DFT results

scandium nickel zinc silicide (Sc2NiZnSi2) (space group Pmm2) by r2SCAN+rVV10 => formation enthalpy -0.72 eV atom⁻¹
KCuS (space group Cmcm) by DD-r2SCANH+SOC => calculated bandgap 2.02 eV
LuCu2O4 (space group I41/a) by PBEsol => net spin moment 0.12 Bohr magnetons per atom
W-Ir-Al compound WIr5Al4 (space group P4/mmm) by PBEsol => average volume per atom 13.6 Å3/atom
D019 Ni3In, +1.5% biaxial strain in the (11-20) plane by AM05 => net spin moment 0.12 Bohr magnetons per atom
Cs2S2O5 (space group P1) by SevenNet-l3i5 (machine-learned potential) => elastic Debye temperature θ_D 137.4 K
MgCd3S3Se (space group P3m1), at 3 GPa by HSE06 (remark: without LO-TO splitting) => highest phonon wavenumber at q = 0 (without LO–TO splitting) 338 cm⁻¹
orthorhombic lanthanum gallium oxide (space group Pnma), +2.4% shear strain between [100] and [010] by DD-PBE0 => calculated bandgap 5.86 eV; vs experimental value: unstrained LaGaO3 (Pnma): band gap = 4.4 eV
Sn2HfSiO8 (space group Cmmm) by PBEsol => compression modulus 219 GPa
AlSb (space group F-43m), -1.2% biaxial strain in the (001) plane by LDA => calculated lowest direct band-gap energy E_dir 1.303 eV; vs experimental value: unstrained AlSb (zincblende, F-43m): smallest direct gap = 2.39 eV (0 K)
Hf-W-Al compound Hf2WAl3 (space group R-3m), -1.5% uniaxial strain along [0001] by HSE06 => average volume per atom 17.4 Å3/atom
fluorite CdF2 (space group Fm-3m) by PBEsol => Poisson's ratio from the Hill-averaged bulk and shear moduli 0.368, longitudinal sound velocity v_l (polycrystalline) 4.887 km/s, polycrystalline shear wave velocity 2.232 km/s, elastic Debye temperature θ_D 317.8 K; vs experimental value: Poisson's ratio = 0.358 (fluorite, 295 K, Hill average of single-crystal constants, ultrasonic pulse), longitudinal speed of sound = 4.838 km/s (fluorite, 295 K, Hill average of single-crystal constants, ultrasonic pulse), transverse speed of sound = 2.26 km/s (fluorite, 295 K, Hill average of single-crystal constants, ultrasonic pulse), Debye temperature = 328.5 K (fluorite, calorimetric)